formula	space group	system	theory	remark	result	measured
C2 N3 Ta2 W3	Amm2	-	GGA-PBEsol	doubtful: the differences between the cells may be largely numerical noise or rounding	DOS within ~0.2 eV of E_F 0.189 states/eV per atom	-
strontium magnesium lead nitride SrMg₃PbN₄	P-1	ordered, space group P1, 27% unlike pairs	r²SCAN	-	average electron effective mass 0.17 m_e	-
Ga1 Mn1 S1 Sb1	R3m	-	PET-OMat-S (machine-learned potential)	not the ground state	formation energy -0.26 eV atom⁻¹	-
barium tantalum carbide BaTa₄C₆	P4/mmm	-	SevenNet-0 (machine-learned potential)	-	lowest optical phonon frequency at Γ (imaginary shown as negative) 54.43 1/cm	-
barium cadmium antimonide BaCdSb₂	P4/nmm	-	MACE-MPA-0 (machine-learned potential)	-	formation energy -0.61 eV atom⁻¹	-
AgC2N3	Pnma	at 8 GPa	r²SCAN	-	harmonic mean of the directional hole effective masses 2.565 m_e	-
P1 Se2 Sn2	R-3m	-	r²SCAN+D3(BJ)	doubtful: it includes the strain energy of another functional's geometry	formation energy -0.29 eV atom⁻¹	-
Fe-Zn compound FeZn₂	Pnma	-	GGA-PBEsol	-	theoretical density 8.237 g/cm3; mean nearest-neighbour distance 2.517 Å; unit-cell edge length a 5.290 Å; b 3.549 Å; unit-cell parameter c 8.014 Å; average Zn-site bond length (12 nearest neighbors) 2.616 Å	-
Ta-Nb-Mo compound Ta₂NbMo₃	R-3m	-	r²SCAN	-	formation energy 0.02 eV atom⁻¹	-
La-Cu-Ga compound LaCuGa₃	I4mm	+1% [110] uniaxial strain	r²SCAN	-	cell volume per atom 19.2 Å³ per atom	unstrained LaCuGa3 (I4mm): volume = 19.17 Å³/atom (293 K, diffraction)
Y-Pd-Mn-In compound Y₂PdMn₃In₄	P-4m2	-	PBEsol+DMFT	-	maximum dynamically screened moment of a d shell in the paramagnetic state 3.751 Bohr magnetons; largest instantaneous d-electron local moment 3.849 Bohr magnetons	-
SrS3	Aea2	-2.4% biaxial strain in the (001) plane	r²SCAN	-	cell volume per atom 24.7 Å³ per atom	-
Ge1 S7 Sb4	P-3m1	-	rev-vdW-DF2	-	Voigt–Reuss–Hill shear modulus 26.05 GPa; VRH Young's modulus 64.01 GPa; elastic constant C11 101.2 GPa; elastic constant C12 27.69 GPa; elastic constant C13 21.20 GPa	-
La-Pt-Al compound LaPt₂Al₂	P4/nmm	-	SevenNet-0 (machine-learned potential)	-	formation energy -1.14 eV atom⁻¹	-
C1 Ge1 Si4	Imm2	-	AM05	-	DOS within ~0.2 eV of E_F 0.030 states/eV per atom	-
sodium lutetium telluride NaLuTe₂	R-3m	-	MACE-MPA-0 (machine-learned potential)	-	elastic constant C44 15.62 GPa; ν_VRH 0.233; polycrystalline longitudinal elastic wave velocity v_l 2.996 km s⁻¹; S-wave velocity of the polycrystalline material 1.766 km s⁻¹; θ_D from elastic constants 185.2 K	-